{"formula": "Sn2TiS4TeSe", "sg": "Cm", "xc": "r²SCAN+D3(BJ)", "density [g/cm3]": 4.667, "mean nearest-neighbor separation [Å]": 2.546, "a [Å]": 14.23, "unit-cell edge length b [Å]": 3.613, "lattice parameter c [Å]": 8.967, "∠(a, c) of the conventional cell [deg]": 106.8}
{"formula": "CuAuAg7", "sg": "P312", "xc": "r²SCAN", "density [g/cm3]": 11.22, "mean nearest-neighbor separation [Å]": 2.839, "a [Å]": 4.963, "lattice parameter c [Å]": 7.044, "mean separation ⟨d⟩ between gold and its 12 closest neighbors [Å]": 2.863, "mean separation ⟨d⟩ between copper and its 12 closest neighbors [Å]": 2.854}
{"formula": "Ce4B3C5", "sg": "Pmm2", "xc": "r²SCAN", "density [g/cm3]": 6.805, "mean nearest-neighbor separation [Å]": 1.823, "a [Å]": 3.380, "unit-cell edge length b [Å]": 3.827, "lattice parameter c [Å]": 12.32, "mean separation ⟨d⟩ between cerium and its 11 closest neighbors [Å]": 2.725}
{"formula": "Ti6Al2PN", "sg": "C2/m", "xc": "r²SCAN", "density [g/cm3]": 4.202, "mean nearest-neighbor separation [Å]": 2.279, "a [Å]": 10.87, "unit-cell edge length b [Å]": 3.212, "lattice parameter c [Å]": 8.742, "∠(a, c) of the conventional cell [deg]": 91.21}
{"formula": "Ta2W4GaB7", "sg": "C2", "xc": "r²SCAN", "density [g/cm3]": 13.92, "mean nearest-neighbor separation [Å]": 2.053, "a [Å]": 4.550, "unit-cell edge length b [Å]": 14.34, "lattice parameter c [Å]": 4.546, "∠(a, c) of the conventional cell [deg]": 91.73}
{"formula": "CoPd2GeSb7", "sg": "P1", "xc": "r²SCAN", "density [g/cm3]": 7.895, "mean nearest-neighbor separation [Å]": 2.566, "a [Å]": 5.538, "unit-cell edge length b [Å]": 6.492, "lattice parameter c [Å]": 7.472, "average nearest-neighbor distance for antimony atoms [Å]": 2.593}
{"formula": "Ta3Fe3Co5Sn", "sg": "Cm", "xc": "GGA-PBEsol", "density [g/cm3]": 12.40, "mean nearest-neighbor separation [Å]": 2.467, "a [Å]": 8.124, "unit-cell edge length b [Å]": 4.789, "lattice parameter c [Å]": 8.237, "∠(a, c) of the conventional cell [deg]": 110.1}
{"formula": "Ta2Co3Ru", "sg": "R-3m", "xc": "GGA-PBEsol", "density [g/cm3]": 13.68, "mean nearest-neighbor separation [Å]": 2.515, "a [Å]": 4.739, "lattice parameter c [Å]": 11.97, "mean separation ⟨d⟩ between cobalt and its 6 closest neighbors [Å]": 2.386, "mean separation ⟨d⟩ between ruthenium and its 6 closest neighbors [Å]": 2.419}
{"formula": "BaCaPdO3", "sg": "C2/c", "xc": "r²SCAN", "density [g/cm3]": 5.918, "mean nearest-neighbor separation [Å]": 2.173, "a [Å]": 5.392, "unit-cell edge length b [Å]": 12.81, "lattice parameter c [Å]": 5.426, "∠(a, c) of the conventional cell [deg]": 96.71}
{"formula": "Al4GaN3As2", "sg": "P1", "xc": "HSE", "density [g/cm3]": 4.241, "mean nearest-neighbor separation [Å]": 2.020, "a [Å]": 4.890, "unit-cell edge length b [Å]": 5.906, "lattice parameter c [Å]": 5.997, "mean separation ⟨d⟩ between aluminum and its 2 closest neighbors [Å]": 1.932}
{"formula": "Cs2CdGeS4", "sg": "I-4", "xc": "HSE", "density [g/cm3]": 3.859, "mean nearest-neighbor separation [Å]": 2.592, "a [Å]": 7.486, "lattice parameter c [Å]": 8.893, "average nearest-neighbor distance for sulfur atoms [Å]": 2.226}
{"formula": "Cs3Ag2Cl3IBr", "sg": "I-4m2", "xc": "HSE", "density [g/cm3]": 3.858, "mean nearest-neighbor separation [Å]": 3.016, "a [Å]": 5.366, "lattice parameter c [Å]": 27.73, "mean separation ⟨d⟩ between bromine and its 4 closest neighbors [Å]": 2.887, "mean separation ⟨d⟩ between iodine and its 4 closest neighbors [Å]": 2.887}
{"formula": "BeCu3Se2Te2", "sg": "C2", "xc": "r²SCAN", "density [g/cm3]": 5.850, "mean nearest-neighbor separation [Å]": 2.328, "a [Å]": 12.47, "unit-cell edge length b [Å]": 5.569, "lattice parameter c [Å]": 5.557, "∠(a, c) of the conventional cell [deg]": 115.6}
{"formula": "MgCd2", "sg": "Fmmm", "xc": "r²SCAN", "density [g/cm3]": 6.529, "mean nearest-neighbor separation [Å]": 3.076, "mean separation ⟨d⟩ between cadmium and its 14 closest neighbors [Å]": 3.286}
{"formula": "Zn12SiGe5O24", "sg": "P1", "xc": "r²SCAN", "density [g/cm3]": 4.697, "mean nearest-neighbor separation [Å]": 1.792, "a [Å]": 8.784, "unit-cell edge length b [Å]": 8.785, "lattice parameter c [Å]": 8.789, "mean separation ⟨d⟩ between silicon and its 4 closest neighbors [Å]": 1.640}
{"formula": "SrNiSn3", "sg": "I4mm", "xc": "r²SCAN", "density [g/cm3]": 6.786, "mean nearest-neighbor separation [Å]": 2.714, "a [Å]": 4.747, "lattice parameter c [Å]": 10.91, "average nearest-neighbor distance for tin atoms [Å]": 2.546, "expt.": "a = 4.717 Å (X-ray powder diffraction)"}
{"formula": "Y4HfTiIr2Si4", "sg": "I-42m", "xc": "r²SCAN", "density [g/cm3]": 7.551, "mean nearest-neighbor separation [Å]": 2.717, "a [Å]": 5.666, "lattice parameter c [Å]": 14.78, "mean separation ⟨d⟩ between titanium and its 8 closest neighbors [Å]": 2.714, "mean separation ⟨d⟩ between hafnium and its 8 closest neighbors [Å]": 2.745}
{"formula": "Fe4Ni5PtCu2", "sg": "I4/mmm", "xc": "GGA-PBEsol", "density [g/cm3]": 10.32, "mean nearest-neighbor separation [Å]": 2.471, "a [Å]": 3.575, "lattice parameter c [Å]": 21.11, "mean separation ⟨d⟩ between nickel and its 12 closest neighbors [Å]": 2.505, "mean separation ⟨d⟩ between platinum and its 12 closest neighbors [Å]": 2.565}
{"formula": "Sr2Mg2AgAu3Zn2", "sg": "C2", "xc": "GGA-PBEsol", "density [g/cm3]": 8.034, "mean nearest-neighbor separation [Å]": 2.741, "a [Å]": 5.952, "unit-cell edge length b [Å]": 12.30, "lattice parameter c [Å]": 5.963, "∠(a, c) of the conventional cell [deg]": 94.28}
{"formula": "Ru3RhAl8", "sg": "Immm", "xc": "r²SCAN", "density [g/cm3]": 6.256, "mean nearest-neighbor separation [Å]": 2.579, "a [Å]": 4.431, "unit-cell edge length b [Å]": 8.411, "lattice parameter c [Å]": 8.859, "mean separation ⟨d⟩ between ruthenium and its 14 closest neighbors [Å]": 2.781}
{"formula": "YSc3Ge8", "sg": "C222", "xc": "r²SCAN", "density [g/cm3]": 5.525, "mean nearest-neighbor separation [Å]": 2.654, "a [Å]": 5.376, "unit-cell edge length b [Å]": 16.73, "lattice parameter c [Å]": 5.378, "mean separation ⟨d⟩ between yttrium and its 12 closest neighbors [Å]": 3.156}
{"formula": "HfTi3Ni4Ga2Bi2", "sg": "C2", "xc": "HSE", "density [g/cm3]": 9.106, "mean nearest-neighbor separation [Å]": 2.460, "a [Å]": 8.289, "unit-cell edge length b [Å]": 11.74, "lattice parameter c [Å]": 5.860, "∠(a, c) of the conventional cell [deg]": 134.5}
{"formula": "LaGa", "sg": "Cmcm", "xc": "r²SCAN", "density [g/cm3]": 6.822, "mean nearest-neighbor separation [Å]": 2.956, "a [Å]": 9.248, "unit-cell edge length b [Å]": 7.653, "lattice parameter c [Å]": 5.741, "mean separation ⟨d⟩ between gallium and its 2 closest neighbors [Å]": 2.750}
{"formula": "GaB4As2P2Sb", "sg": "P1", "xc": "HSE", "density [g/cm3]": 4.935, "mean nearest-neighbor separation [Å]": 2.060, "a [Å]": 4.961, "unit-cell edge length b [Å]": 6.017, "lattice parameter c [Å]": 6.037, "mean separation ⟨d⟩ between phosphorus and its 3 closest neighbors [Å]": 1.984}
{"formula": "ReW2Ni12", "sg": "I4/m", "xc": "r²SCAN", "density [g/cm3]": 12.34, "mean nearest-neighbor separation [Å]": 2.499, "a [Å]": 5.662, "lattice parameter c [Å]": 10.56, "mean separation ⟨d⟩ between rhenium and its 12 closest neighbors [Å]": 2.508, "mean separation ⟨d⟩ between tungsten and its 12 closest neighbors [Å]": 2.523}
{"formula": "Ca4BiSb3Se8F4", "sg": "I4mm", "xc": "r²SCAN+D3(BJ)", "density [g/cm3]": 5.292, "mean nearest-neighbor separation [Å]": 2.546, "a [Å]": 5.638, "lattice parameter c [Å]": 28.48, "mean separation ⟨d⟩ between bismuth and its 5 closest neighbors [Å]": 2.819, "mean separation ⟨d⟩ between antimony and its 5 closest neighbors [Å]": 2.793}
{"formula": "PbBi2Te3Se", "sg": "Pm", "xc": "r²SCAN+rVV10", "density [g/cm3]": 7.703, "mean nearest-neighbor separation [Å]": 3.056, "a [Å]": 7.594, "unit-cell edge length b [Å]": 4.386, "lattice parameter c [Å]": 14.29, "∠(a, c) of the conventional cell [deg]": 100.2}
{"formula": "AZTS", "sg": "I-42m", "xc": "r²SCAN", "density [g/cm3]": 4.783, "mean nearest-neighbor separation [Å]": 2.411, "a [Å]": 5.482, "lattice parameter c [Å]": 12.20, "mean separation ⟨d⟩ between silver and its 4 closest neighbors [Å]": 2.548, "expt.": "a = 5.786, c = 10.829 Å (pirquitasite, stannite type); Ag2ZnSnS4 (pirquitasite, I-4): density 4.822 g/cm³ (X-ray density, natural mineral)"}
{"formula": "NbMoC2", "sg": "P-62m", "xc": "r²SCAN", "density [g/cm3]": 8.080, "mean nearest-neighbor separation [Å]": 2.225, "a [Å]": 5.160, "lattice parameter c [Å]": 5.693, "mean separation ⟨d⟩ between molybdenum and its 6 closest neighbors [Å]": 2.228, "mean separation ⟨d⟩ between niobium and its 6 closest neighbors [Å]": 2.237}
{"formula": "Zn2CdIn3P3Se3", "sg": "Cm", "xc": "GGA-PBEsol", "density [g/cm3]": 5.103, "mean nearest-neighbor separation [Å]": 2.445, "a [Å]": 7.154, "unit-cell edge length b [Å]": 12.40, "lattice parameter c [Å]": 7.140, "∠(a, c) of the conventional cell [deg]": 109.5}
{"formula": "ScCrW4", "sg": "Cm", "xc": "r²SCAN", "density [g/cm3]": 14.57, "mean nearest-neighbor separation [Å]": 2.658, "a [Å]": 10.10, "unit-cell edge length b [Å]": 3.129, "lattice parameter c [Å]": 6.337, "∠(a, c) of the conventional cell [deg]": 108.7}
{"formula": "La4FeCuCo2Ge8", "sg": "Cm", "xc": "GGA-PBEsol", "density [g/cm3]": 7.542, "mean nearest-neighbor separation [Å]": 2.540, "a [Å]": 8.525, "unit-cell edge length b [Å]": 8.439, "lattice parameter c [Å]": 8.676, "∠(a, c) of the conventional cell [deg]": 104.2}